Computed values

crystal; symmetry; theory; result; observed
Fe3Si; Fm-3m; BLYP; "average DOS within approximately ±0.2 eV of the Fermi level 0.709 states/eV per atom; Fermi-surface average of vF 2.704 10⁵ m/s; spin polarisation in the vicinity of the Fermi level -12.84 %; maximum site-projected spin moment 2.440 μ_B"; ordered moment = 1.35 μB (DO3 ordered, for Fe, polarized neutron diffraction)
Ti2NbAl3; P-3m1; DFT-PBE; average DOS within approximately ±0.2 eV of the Fermi level 0.639 states/eV per atom; -